{"compound": "MnPd3Ni4", "space_group": "Immm", "method": "r2SCAN", "volume per atom [Å3/atom]": 12.8}
{"compound": "C8H14O4", "space_group": "P1", "system": "biaxially strained by -0.5% in the (010) plane", "method": "rVV10", "volume per atom [Å3/atom]": 8.0, "experimental value": "unstrained C8H14O4 (P1): volume 8.53 Å³/atom (296 K, diffraction)"}